DFT results

Nb3Rb2Re3Te6 [P-6, no. 174]
functional: HSE06
theoretical least direct gap: 1.17 eV

CrN3Sr2 [P-1, no. 2]
functional: HSE06
theoretical least direct gap: 2.01 eV

KO2Sc [Pna2_1, no. 33]
functional: HSE06
theoretical least direct gap: 5.15 eV

Ir2P3H9 [R32]
functional: HSE06
theoretical least direct gap: 2.48 eV

lead(II) disulfate (PbS2O7) [C2/c, no. 15]
functional: HSE06
theoretical least direct gap: 6.08 eV

vanadium(II) oxide (VO) [C2/m, no. 12]
functional: HSE06
theoretical least direct gap: 3.41 eV
density: 5.64 g/cm³
expt.: VO (rock-salt, Fm-3m): density = 5.6 g/cm³ (stoichiometric VO1.00 with many lattice vacancies, pycnometry)

3R-zinc thioindate
functional: HSEsol
theoretical least direct gap: 1.11 eV
density: 4.47 g/cm³
expt.: band gap = 2.86 eV (single crystal, optical absorption at room temperature), density = 4.38 g/cm³ ((III)a layered polytype)

NaSb3F10 [Cm]
functional: HSE06
theoretical least direct gap: 5.88 eV
expt.: NaSb3F10 (P63): optical gap = 5.0 eV (at an unstated temperature)

Ca2I6Zr [P2/m, no. 10]
functional: r²SCAN+rVV10
theoretical least direct gap: 0.37 eV

F4Na2Pd [P2_1/c, no. 14]
functional: HSE06
theoretical least direct gap: 3.58 eV

chlorine perchlorate (Cl2O4) [P2_12_12_1, no. 19]
functional: HSE06+D3
theoretical least direct gap: 5.27 eV
density: 2.06 g/cm³

MnNa2S6 [R-3, no. 148]
functional: r2SCAN
theoretical least direct gap: 1.05 eV

Br5Fe3O2 [Imm2, no. 44]
functional: PBE+U
theoretical least direct gap: 1.67 eV

cubic rubidium hexafluorogermanate [Fm-3m, no. 225]
functional: HSE06
theoretical least direct gap: 8.76 eV

Al2CaO7Pm2 [I4/mmm, no. 139]
functional: HSE06
remark: 4f levels left out
theoretical least direct gap: 5.27 eV

CdLa2O6Zr [P2_1/c, no. 14]
functional: HSE06
theoretical least direct gap: 5.58 eV